DFT results

Compound  Symmetry  Case  experiment  Method  Remark  Result
Ti₂RhPtGa₂  P-6m2  (0001) plane strained biaxially by +2.4%  -  PBEsol  -  density of states within about 0.2 eV of the Fermi level 0.476 states/eV per atom; energy relative to the unstrained cell 17.46 meV/atom; mean in-plane stress, positive in tension 8.057 GPa
LiSr₄B₃N₆  Im-3m  -  -  HLE16  -  mean electronic relative permittivity 3.543; long-wavelength refractive index (mean over directions) 1.882; birefringence (extraordinary less ordinary index) 0.000
iridium oxide (IrO₂)  P4₂/mnm  -3% [001] uniaxial strain  unstrained IrO2 (rutile, P42/mnm): resistivity 28 μΩ cm (single crystal, in the basal plane, 300 K, resistivity), resistivity 49 μΩ cm (single crystal, along c, 300 K, resistivity)  PBEsol  -  resistivity from phonons at 300 K (in the basal plane) 7.069 μΩ cm; resistivity from phonons at 300 K (along c) 13.19 μΩ cm; electron-phonon coupling constant λ 0.164; electrons' mean free path at 300 K 15.29 nm
SrGe₂Br₃Cl₃  Cm  -  -  rVV10  doubtful: the cell and its end members may not have kept one structure  energy of mixing from SrGe2Br6 and SrGe2Cl6 in the C2/m structure -0.009 meV/atom